Computed values

At the r2SCAN meta-GGA level, KAg3SnSe4 (P-43m) shows a static permittivity of 9.
At the WC level, tetragonal CsO2 (I4/mmm) shows a volume of 22 Å³/atom. Measurements on CsO2 (I4/mmm) find a volume of 24.55 Å³/atom (diffraction).